crystal, space group, system, method, remark, result, experiment
GaAlO3, R-3, under biaxial strain of +0.75% in the (0001) plane, DFT-PBE, -, average volume per atom 10 Å³/atom, -
CdZnSe2, R3m, -, DFT-PBE, -, lattice constant a 4.211 Å; lattice parameter c 20.80 Å; density ρ 5.234 g cm⁻³; mean nearest-neighbour distance 2.534 Å; minimum nearest-neighbour distance for Cd 2.642 Å, -
Ca2BiTaO6, P4/mmm, -, DFT-PBE, -, density ρ 6.186 g cm⁻³; mean nearest-neighbour distance 2.232 Å; lattice constant a 4.236 Å; lattice parameter c 8.467 Å; ⟨d⟩ from the Ca site to its 12 NNs 2.998 Å, -
zirconia, Pca21, -, DFT-PBEsol, -, formation energy per atom -3.5 eV/atom, ZrO2 (P21/c): formation enthalpy = -1101 kJ/mol (at 298.15 K)
Ca2In3As3, P4mm, +0.5% uniaxial strain along [110], DFT-PBEsol, -, average volume per atom 23 Å³/atom, -
KLaTi2O6, I-42m, -, SevenNet-0 (machine-learned potential), -, formation energy per atom -3.1 eV/atom, -
W3Mo2Si10, C2/m, -, PET-OMat-S (machine-learned potential), -, Hill shear modulus 160.0 GPa; VRH-averaged elastic modulus E 382.8 GPa; Poisson's ratio νH in the Hill approximation 0.196; longitudinal wave velocity of the polycrystalline aggregate 7.135 km/s; transverse acoustic velocity vT in polycrystalline form 4.386 km/s; Debye temperature (elastic) 603.2 K, -
Hf3S5Se, P3m1, -, PBE+D3(BJ), -, density ρ 6.474 g cm⁻³; mean nearest-neighbour distance 2.555 Å; lattice constant a 3.624 Å; ⟨d⟩ from the Hf site to its 6 NNs 2.562 Å, -
BaPd5, P6/mmm, +2.25% shear deformation between [11-20] and [1-100], DFT (LDA), -, mean nearest-neighbour distance 2.730 Å; min. Pd–1NN distance 2.647 Å; longest Pd bond length in the first coordination shell 2.744 Å, -
In2GaAlSb4, Cm, -, PET-OMat-S (machine-learned potential), -, compression modulus 40 GPa, -
VSnS4, Cmmm, in the NbSnS4 lattice, DFT-PBEsol, -, net magnetization 0.2 μB/atom, -
Ba2AlTaO6, P4/mmm, -, DFT-PBEsol, doubtful, harmonic average of the effective mass of holes over crystal directions 1.353 m_e, -
ZrMo3Fe3Si6, Cmm2, under 20 GPa, DFT-PBE, not the ground state, average volume per atom 13 Å³/atom, -
2H-tungsten diselenide, P63/mmc, -, MACE-MPA-0+D3(BJ) (machine-learned potential), -, average volume per atom 21 Å³/atom, volume = 20.15 Å³/atom (diffraction)
HfZr2SiO8, Amm2, -, DFT-PBE, -, average volume per atom 11 Å³/atom, -
CaAl2ZrO6, R32, -, DFT-PBE, -, average volume per atom 10 Å³/atom, -